First-principles data

At the r2SCAN+D4 level, Re4Si7 [Cm] shows a unit-cell parameter a of 23.081 angstrom, a b of 3.132 angstrom, a cell parameter along the c axis of 8.269 angstrom and a beta of 92.77 deg.

At the RPBE level, rocksalt SmTe [Fm-3m] (4f electrons in the valence) shows a net magnetic moment μ of 3.00 Bohr magnetons per atom.

According to r2SCAN+D4, tetragonal CeC2 [I4/mmm] has an E_f of -0.31 eV atom⁻¹. As measured, CeC2 (I4/mmm) has a formation enthalpy of -97.1 kJ/mol (tetragonal, 298 K).

At the HSE06 level, Zr₂SnC MAX phase shows an E_f of -0.91 eV atom⁻¹.

According to HSEsol, rock-salt KBr [Fm-3m] has an elastic tensor component C33 of 37.8 GPa, an elastic tensor component C44 of 5.3 GPa and an elastic tensor component C66 of 5.3 GPa. Experimentally, it has a C44 of 5.07 GPa (NaCl structure, single crystal, 298 K, adiabatic, ultrasonic).

At the vdW-DF2 level, Zr₃Al [Pm-3m] shows a unit-cell parameter a of 4.452 angstrom. In experiments on it, a = 4.372 Å (Cu3Au type).

At the LDA level, BaNd₂ZnO₅ [I4/mcm] shows an E_f of -3.09 eV atom⁻¹.

At the revPBE+D3 level, Ni₃Sn₄ [C2/m] (remark: D3 may have made this false) shows an E_f of -0.28 eV atom⁻¹. In the lab, it shows a formation enthalpy of -168 kJ/mol.

At the PBEsol level, AgIO₃ [Pca2₁] shows an E_f of -0.31 eV atom⁻¹. Measurements on AgIO3 (Pca21) find a formation enthalpy of -42.02 kcal/mol (298 K).

According to r2SCAN, K2O2 [Cmce] has an E_f of -1.18 eV atom⁻¹. In the lab, it shows a formation enthalpy of -494.1 kJ/mol (298.15 K).

At the RPBE level, pyrite-type MnS₂ shows an isotropic shear modulus of 31.8 GPa, an E (polycrystalline average) of 78.5 GPa, an isotropic Poisson's ratio of 0.233, an elastic tensor component C11 of 90.1 GPa, an elastic tensor component C12 of 28.5 GPa and an elastic tensor component C13 of 28.5 GPa.

According to RPBE, CsBi₄Te₆ [C2/m] (remark: it relaxed far from the starting structure) has an E_f of -0.37 eV atom⁻¹.

At the r2SCAN level, Tl₃AsSe₃ [R3m] shows an E_f of -0.38 eV atom⁻¹.

According to r2SCAN, Ba₄B₁₁O₂₀F [Cmc2₁] has a unit-cell parameter a of 18.841 angstrom, a b of 10.727 angstrom and a cell parameter along the c axis of 8.648 angstrom. Experimentally, it has a = 18.811, b = 10.715, c = 8.603 Å (296 K, diffraction, on the paper's own axes).

At the PBE0 level, BaLa₂ZnO₅ [I4/mcm] shows an ε∞ of 4.14.

At the r2SCAN+D4 level, La₃LuSe₆ [Pnnm] shows a unit-cell parameter a of 14.710 angstrom, a b of 17.695 angstrom and a cell parameter along the c axis of 4.172 angstrom. Measurements on La3LuSe6 (Pnnm) find a = 14.62, b = 17.574, c = 4.154 Å (193 K, diffraction, on the paper's own axes).

At the r2SCAN level, AuTeI [P2₁/c] shows a crystal cohesive energy of 2.48 eV atom⁻¹.

According to optB88-vdW, demicheleite-(Cl) (BiSCl) [Pnma] has a unit-cell parameter a of 7.862 angstrom, a b of 4.022 angstrom and a cell parameter along the c axis of 9.952 angstrom. Experimentally, it has a = 7.751, b = 3.995, c = 9.992 Å (diffraction, on the paper's own axes).

At the revTPSS level, rock-salt SrS [Fm-3m] (remark: without LO-TO splitting) shows a highest optical phonon frequency at Γ of 183 1/cm. Measurements on it find a zone-centre TO phonon of 185 cm⁻¹.

At the revPBE level, gadolinium gallium garnet (Gd₃Ga₅O₁₂) shows a longitudinal velocity of sound of 5.96 km s⁻¹, a transverse sound velocity of 3.31 km s⁻¹ and a Debye temperature θD of 473 K. Experimentally, it has a longitudinal speed of sound of 6.393 km/s (garnet, single crystal, 298 K, Hill average of single-crystal constants, adiabatic, ultrasonic pulse), a transverse speed of sound of 3.528 km/s (garnet, single crystal, 293 K, Hill average of single-crystal constants, adiabatic, ultrasonic pulse) and a Debye temperature of 520 K.

According to LAK, Ba₂V₄Te₃O₁₈ [C2/c] has an atomic volume of 15.6 Å^3/atom. Experiment gives it a volume of 15.09 Å³/atom (293 K, diffraction).

At the rVV10 level, Ca2CuO3 [Immm] shows a longitudinal velocity of sound of 6.92 km s⁻¹, a transverse sound velocity of 3.88 km s⁻¹ and a Debye temperature θD of 538 K. Experimentally, Ca2CuO3 (Immm) has a Debye temperature of 513 K (polycrystal, calorimetric, heat capacity fit).

At the r2SCAN0 level, Bi₃O₄Cl [C2/c] shows a computed smallest direct band-gap energy Eg,dir of 4.80 eV.

At the r2SCANh level, alpha-Bi₂Mo₃O₁₂ (on the r2SCAN structure) shows a computed energy gap of 3.58 eV. In the lab, Bi2Mo3O12 (P21/c) shows a band gap of 2.88 eV.

At the PBE0 level, tetragonal Ru₂Ge₃ shows an atomic volume of 15.0 Å^3/atom. In the lab, it shows a volume of 14.76 Å³/atom (diffraction).

At the PBE0 level, InN shows a computed smallest direct band-gap energy Eg,dir of 1.30 eV. As measured, it has a band gap of 0.7 eV (300 K, direct).

At the vdW-DF3-opt2 level, CrF3 [R-3c] shows an E_f of -2.76 eV atom⁻¹. When it is measured, the formation enthalpy is -265.2 kcal/mol (298 K).

At the CAM-B3LYP level, calcite-type VBO3 [R-3c] (on the r2SCAN+U structure) shows a computed energy gap of 6.47 eV.

At the optB86b-vdW level, eta-carbide-type Ti₄Ni₂O shows a net magnetic moment μ of 0.07 Bohr magnetons per atom.

At the vdW-DF2 level, C15 TaV₂ [Fd-3m] shows a B0 of 181 GPa. As measured, it has a bulk modulus of 194 GPa (resonant ultrasound spectroscopy).

According to HSE06, orthorhombic perovskite SrPbO₃ has an E_f of -1.71 eV atom⁻¹. In experiments on it, the formation enthalpy is -949.4 kJ/mol (powder, 298.15 K, isoperibol solution calorimetry in 6M HCl).

According to PBEsol, BaTi₅O₁₁ [P2₁/c] has an E_f of -3.17 eV atom⁻¹.